Q: What does anisotropic Eliashberg theory in r2SCAN give for Tl2PdTe3 in No. 164?
A: The superconducting temperature by anisotropic Eliashberg theory in r2SCAN is 2.7 K.

Q: What does r2SCAN, harmonic give for NaBiTe2 in R-3m (element: Na)?
A: The root-mean-square displacement of Na along one axis at 298 K by r2SCAN is 0.171 Å.

Q: What does HSE06 give for ZnBe4S5 in No. 5?
A: The volume is 15 Å³ per atom.

Q: What does r2SCAN give for NaSbN2 in No. 122?
A: The energy of formation is 0.1 eV per atom.

Q: What does PET-OMAD, quasi-harmonic to first order, on a structure that the potential relaxed and DFT didn't give for MgZr in Pm-3m?
A: The thermal expansion along c at 300 K by a learned potential is 13.9 10⁻⁶/K.

Q: What does r2SCAN give for MoH in No. 194?
A: The density is 9.24 g/cm³, the energy above competing phases is 10 meV/atom, the cohesive energy is 3.97 eV/atom and the states at Fermi level is 0.38 per eV per atom.

Task: estimate the r2SCAN result for Ca2Mg2In in No. 139.
Answer: share of sunlight that a flat surface absorbs 26 %, plasmonic quality −ε1/ε2 at 532 nm 1.62, reflectance at 532 nm 76 %, transmittance of daylight through a film 10 nm thick 35 % and contrast of the reflectance between polarisations at 532 nm 2 points

Task: estimate the r2SCAN result for ZnBe2S3 in No. 36.
Answer: net moment 0.0 μB per atom

Q: What does HSE06 give for NaCl-type BaS?
A: The calculated least direct gap is 3.19 eV.
In experiments on BaS (Fm-3m), the smallest direct gap is 3.94 eV (NaCl structure, 2 K, at X).

Q: What does r2SCAN+D4 give for HfGeTe4 in Cmc21?
A: The density is 7.00 g/cm³.
Experiment gives it a density of 7.35 g/cm³ (orthorhombic, 113 K, X-ray density).

Q: What does r2SCAN give for Cs3CuGe4 in No. 63?
A: The net moment is 0.0 μB per atom.

Q: What does r2SCAN give for Pb2WO5 in Cc?
A: The calculated band gap is 2.9 eV.
When Pb2WO5 (C2/m) is measured, the optical gap is 3.9 eV (at an unstated temperature, by ultraviolet and visible reflectance, on a powder).

Q: What does G₀W₀@r2SCAN give for PdSeO4 in C2/c (start: r²SCAN)?
A: The least direct gap by G0W0 from r2SCAN is 3.56 eV and the excess of the least direct gap over the band gap by G0W0 from r2SCAN is 0.13 eV.

Task: estimate the HSE06 result for Rb2K(TeO3)F in No. 8.
Answer: calculated band gap 5.2 eV

Q: What does r2SCAN give for ScZrN2 in No. 166?
A: The least plasma energy over polarisations is 6.32 eV, the share of sunlight that a flat surface absorbs is 30 %, the plasmonic quality −ε1/ε2 at 633 nm is 4.09, the reflectance at 633 nm is 83 %, the contrast of the reflectance between polarisations at 633 nm is 13 points and the ratio of the second-greatest to the greatest of the three principal plasma energies is 1.

Q: What does HSE06 give for MnSbTe2I in No. 156?
A: The calculated band gap is 1.2 eV.

Task: estimate the HSE06 result for Li2HgO2 in No. 139.
Answer: calculated least direct gap 2.15 eV

Task: estimate the r2SCAN result for LaCo2H6 in No. 191 (nonmagnetic calculation).
Answer: calculated band gap 0.0 eV

Task: estimate the r2SCAN result for NaTh3PbAs3 in Pm-3m.
Answer: volume 29 Å³ per atom

Q: What does PBEsol, from the optical spectrum give for SrMgIn8 in No. 83 (wavelength: 633, thickness: 10)?
A: The plasma energy of the free electrons is 5.84 eV.

Q: What does r2SCAN give for IrIn3 in Pnma?
A: The density is 10.66 g/cm³, the energy above competing phases is -24 meV/atom, the cohesive energy is 3.85 eV/atom and the states at Fermi level is 0.37 per eV per atom.

Task: estimate the r2SCAN result for Pt4Ge3As2Se3 in No. 146.
Answer: density 10.40 g/cm³, energy above competing phases 13 meV/atom and cohesive energy 4.57 eV/atom

Task: estimate the HSE06 with spin-orbit coupling result for SrBeBiH in No. 156.
Answer: calculated band gap 1.3 eV

Q: What does r2SCAN+rVV10 give for PbSb2Te4 in R-3m?
A: The volume is 33 Å³ per atom.

Q: What does r2SCAN+rVV10 give for SnAsBr in No. 164?
A: The density is 4.78 g/cm³ and the cohesive energy is 3.01 eV/atom.

Q: What does optB86b-vdW give for Ca4Bi2Te3Cl2 in No. 164?
A: The net moment is 0.0 μB per atom.

Task: estimate the evGW0 result for Sr3In2As4 in C2/c.
Answer: calculated band gap 1.5 eV

Task: estimate the PBEsol result for Li2CdGe in F-43m.
Answer: net moment 0.0 μB per atom

Task: estimate the r2SCAN result for Na2HfF6 in No. 164.
Answer: electronic permittivity 1.98, lowest optical vibration at Γ -123 cm⁻¹ and highest vibration at Γ, with the longitudinal shift 618 cm⁻¹

Task: estimate the HSE06 result for LaSBr in No. 189.
Answer: calculated band gap 2.4 eV

Q: What does r2SCAN give for Li3MgTaO5 in No. 8?
A: The net moment is 0.0 μB per atom.

Q: What does r2SCAN give for NaBi5S8 in No. 12?
A: The electronic permittivity is 11.02.